Computed values

Within LDA (VWN), a (10-10)-oriented film of AuCuSn2 (~8 Å thick) is found to have a computed electronic band gap of 0.00 eV.
Within GGA-PBE, antipolar orthorhombic HfO2(001) surface (15.1-Å-thick slab) is found to have a computed electronic band gap of 3.37 eV. As measured, bulk HfO2 (phase not stated) has a band gap of 5.65 eV (indirect).
Ge2Sc2Te5 (space group #164) was studied in HSE, where its computed electronic band gap equals 1.10 eV.
AuCu3(11-20) surface (space group #166) (5.4-Å-thick slab) was studied in GGA-PBEsol, where its computed electronic band gap equals 0.00 eV. Experiment gives bulk AuCu3 (phase not stated) a band gap of 0 eV (metallic, no gap).
fluorite-type F2Mg was studied in HSE06@PBE, where its computed electronic band gap equals 8.56 eV. Experiment gives F2Mg (P42/mnm) a band gap of 12.4 eV (reflectance).
I2Zn (space group #137) was studied in r2SCAN+D3(BJ), where its computed electronic band gap equals 2.90 eV. In the lab, I2Zn (I41/acd) shows a band gap of 4.75 eV.
A (111) film of Mg3Lu (about 10 Å thick, with Li for the outermost Lu) was studied in LDA, where its computed electronic band gap equals 0.00 eV.
A freestanding sheet of ordered In0.5Ga0.5Se (space group #186) (layer count 3) was studied in HSE06@PBE, where its computed electronic band gap equals 1.37 eV.
CuLiS (space group #131) was studied in HSE, where its computed electronic band gap equals 1.81 eV. In experiments on CuLiS (phase not stated), the optical gap is 2.5 eV (forbidden direct transition assumed, sputtered film, optical transmission and reflection).
Within RPBE, GeMn2Ru(100) surface (space group #40) (6.1-Å-thick slab) is found to have a computed electronic band gap of 0.00 eV.
A freestanding sheet of S3Se4Sn4Te (space group #156) (layer count 2) was studied in HSE06@PBE, where its computed electronic band gap equals 1.24 eV.
Within LDA, GeSn3Si2N8 (space group Pm) is found to have a computed electronic band gap of 1.29 eV.